DFT results

With r²SCAN, we obtain for tetragonal BaLaV2O6 (barium lanthanum vanadium oxide) (space group P4/mmm, tetragonal) a net moment of 0.00 μB/atom.
Calculations on hexagonal Mg-Cr-Be compound MgCr2Be3 (space group P6_3/mmc, hexagonal) with r²SCAN yield a density of 3.64 g/cm³, a cohesive energy of 3.26 eV/atom and a states at Fermi level of 0.029 per eV per atom.
With r2SCAN+rVV10, we obtain for orthorhombic LiZnI3 (lithium zinc iodide) (space group C222_1, orthorhombic) a volume of 34.8 Å³/atom.
Calculations on orthorhombic CsBr2F (space group Pmmm, orthorhombic) with r2SCAN+rVV10 yield an energy of formation of -1.46 eV/atom.
With r²SCAN, we obtain for Ca4Pt5Au3 (space group P2/m) a volume of 19.5 Å³/atom.
Calculations on tetragonal K4HfMn2As4 (potassium hafnium manganese arsenide) (space group I-42m, tetragonal) with r2SCAN+rVV10 yield a net moment of 0.00 μB/atom.
With r2SCAN+U, we obtain for triclinic PbCo2H3O10P2 (space group P-1, triclinic) a net moment of 0.00 μB/atom.
Calculations on CdTiTeO6 (space group P21) with r²SCAN yield a density of 5.90 g/cm³ and a cohesive energy of 4.65 eV/atom.
Calculations on MgAu4 (space group I4/m) with GGA-PBE yield a net moment of 0.00 μB/atom.
With r²SCAN, we obtain for tetragonal perovskite ZrSrO3 a volume of 13.9 Å³/atom. Experimentally, ZrSrO3 (Pnma) has a volume of 13.79 Å³/atom (diffraction).
With r2SCAN+rVV10, we obtain for orthorhombic Ta8CoTe (tantalum cobalt telluride) (space group Cmcm, orthorhombic) an energy of formation of -0.05 eV/atom.
Calculations on Mn2Ge (space group I4/mmm) with r²SCAN yield a volume of 14.8 Å³/atom.
With r2SCAN+rVV10, we obtain for cubic PdSnTe (palladium tin telluride) (space group P2_13, cubic) a calculated band gap of 0.00 eV.
Calculations on rhombohedral La-Mg-Ni compound LaMg2Ni9 (space group R-3m, rhombohedral) with GGA-PBEsol yield a net moment of 0.00 μB/atom.
Calculations on tetragonal Gd2O2Te (space group I4/mmm, tetragonal) with r²SCAN yield a density of 7.95 g/cm³, an energy above competing phases of -146 meV/atom and a cohesive energy of 6.39 eV/atom.
With r2SCAN+U, we obtain for sarcopside-type Ni3(PO4)2 (space group P21/c) an energy of formation of -2.00 eV/atom.
Calculations on rutile HfO2 (space group P42/mnm) with r2SCAN+rVV10 yield an energy of formation of -3.81 eV/atom. Experiment gives HfO2 (phase not stated) a formation enthalpy of -273.6 kcal/mol (298.15 K, combustion calorimetry).
Calculations on Heusler InCu2Gd with GGA-PBE yield a shear modulus of 35 GPa and a Young's modulus of 91 GPa.
Calculations on LiCrVF6 (space group P-31c) with r2SCAN+rVV10 yield a largest atomic moment of 2.52 μB, a magnetisation of 0.73 T and a lead of parallel spins over the best other order of 10 meV per magnetic atom.
Calculations on orthorhombic RbLi2Br3 (rubidium lithium bromide) (space group Cmc2_1, orthorhombic) with r2SCAN+rVV10 yield an energy of formation of -1.79 eV/atom.
Calculations on trigonal Na3Co4S8 (sodium cobalt sulfide) (space group P-3m1, trigonal) with GGA-PBE yield a largest atomic moment of 0.10 μB, a magnetisation of 0.03 T, a size of the spin polarisation at Fermi level of 26 % and a lead of parallel spins over the best other order of 0.0 meV per magnetic atom.
With r2SCAN+rVV10, we obtain for tetragonal WFeO4Cl (space group P4/nmm, tetragonal) an energy of formation of -1.92 eV/atom.
Calculations on cubic Zr-Au-Al compound ZrAuAl (space group F-43m, cubic) with HSE yield a calculated least direct gap of 0.86 eV.
With HSE, we obtain for NaPrTc2O6 (space group R32) (remark: 4f levels left out) a calculated band gap of 2.64 eV.